[PBE+D3(BJ)] TaWS4 in No. 187: cell volume per atom = 18 A^3/atom
[MACE-MPA-0+D3(BJ) (machine-learned potential)] ordered Hf0.6Zr0.4S2 in No. 164, [1-100]–[11-20] shear strain: +4.5%: elastic strain energy = 8.430 meV per atom, shear stress σs = 2.736 GPa
[EAM (force field)] 4H-Ag, starting from the P63/mmc structure: incompressibility = 104 GPa; vs measured: Ag (Fm-3m): bulk modulus = 100.7 GPa (298 K, isothermal)
[RPBE] Co2Ni2GeSi3 in No. 6: cell volume per atom = 13 A^3/atom
[GLLB-SC] Li3As in No. 191 (remark: doubtful): electron effective mass m* = 0.42 m_0
[PBE] wurtzite CdS in P63mc, +2.4% uniaxial strain along [0001]: theoretical direct band gap = 1.139 eV; vs measured: unstrained CdS (P63mc): band gap = 2.5 eV
[PBE] MgZn2O3 in P3m1, at 2 GPa: a-axis lattice constant = 3.254 Å, cell length c = 7.928 Å, D_calc = 4.639 g/cc, average nearest-neighbor distance = 1.985 Å
[PBE] HfSi5N8 in No. 82: theoretical direct band gap = 3.521 eV
[PBEsol] Sn2SiGeO8 in No. 47, +1% [100] uniaxial strain: electron effective mass m* = 0.21 m_0
[LDA] ordered GeS0.125Se0.875 in No. 8, -0.75% [010] uniaxial strain (remark: doubtful): harmonic mean of the directional hole effective masses = 0.399 m_0
[r2SCAN+rVV10] PdReSe2Te2 in No. 6: theoretical Eg = 0.0 eV
[LDA (VWN)] ZnSe: theoretical Eg = 1.0 eV; vs measured: band gap = 2.7 eV (zincblende, 298 K)
[r²SCAN] PtNi5 in No. 164: magnetic moment per atom = 0.6 μ_B/atom
[r²SCAN] La2Lu2N3F3 in Pm, +1% biaxial strain in the (001) plane: theoretical Eg = 1.6 eV
[r²SCAN] Bi2O3 in No. 164: a-axis lattice constant = 3.861 Å, cell length c = 5.934 Å, D_calc = 10.10 g/cc, average nearest-neighbor distance = 2.368 Å; vs measured: Bi2O3 (α (bismite), P21/c): density = 9.371 g/cm³ (298 K, X-ray density)
[PBE+U] SbCoO3 in R3: cell volume per atom = 12 A^3/atom